compound & space group & functional & remark & result & experimental value \\
\hline
AlB2-type chromium diboride & - & optB88-vdW & - & lattice constant a 2.953 Å; lattice constant c 3.072 Å & a = 2.973 Å (hexagonal) \\
full-Heusler Ru$_{2}$VSi & - & r2SCAN+D4 & in its own antiferromagnetic order & net magnetic moment 0.00 μB per atom & - \\
manganese(II,III) oxide & I4$_{1}$/amd & HSE06+D3 & D3 may have made this false; the highest polar mode's & TO phonon at Γ 622 cm⁻¹ & - \\
cubic boron arsenide & - & r2SCAN+rVV10 & without LO-TO splitting & highest zone-center phonon frequency 701 cm⁻¹ & highest zone-centre phonon = 698 cm⁻¹ (zinc blende, single crystal, 294 K, Raman spectroscopy) \\
Nb3Au & Pm-3n & r2SCANh & - & net magnetic moment 0.38 μB per atom & - \\
Li$_{2}$WO$_{3}$(TeO$_{3}$) & P2$_{1}$/c & r²SCAN & - & cohesive energy 5.05 eV per atom & - \\
barium manganese fluoride & Cmc2$_{1}$ & LDA, Reuss's bound, as under hydrostatic pressure & - & bulk modulus 56 GPa & - \\
rock-salt calcium oxide & Fm$\bar{3}$m & HSEsol & - & calculated band gap 5.21 eV & band gap = 6.9 eV (direct, from optical data) \\
ZrTe$_{3}$O$_{8}$ & Ia$\bar{3}$ & HSEsol & - & formation energy -1.70 eV per atom & - \\
CsCl-type GdRh & - & r²SCAN & - & lattice constant a 3.456 Å & a = 3.44 Å (CsCl type) \\
barium & Im$\bar{3}$m & r2SCAN+D3 & - & isotropic shear modulus 6.20 GPa; isotropic Young's modulus 15.0 GPa; isotropic Poisson's ratio 0.211; elastic constant C11 13.2 GPa; elastic constant C12 6.4 GPa; elastic constant C13 6.4 GPa & shear modulus = 4.9 GPa (bcc), Young's modulus = 13 GPa (bcc), Poisson's ratio = 0.28 (A2, 298 K), C11 = 12.6 GPa (single crystal), C12 = 8 GPa (single crystal) \\
skutterudite cobalt triarsenide & Im$\bar{3}$ & LAK & without LO-TO splitting & highest zone-center phonon frequency 303 cm⁻¹ & - \\